Computed values

According to rVV10, CO2 (P42/mnm) (at 1 GPa) has an average volume per atom of 12.9 Å³/atom. Measurements on CO2 (Pa-3) at ambient pressure find a volume of 14.82 Å³/atom (150 K, diffraction).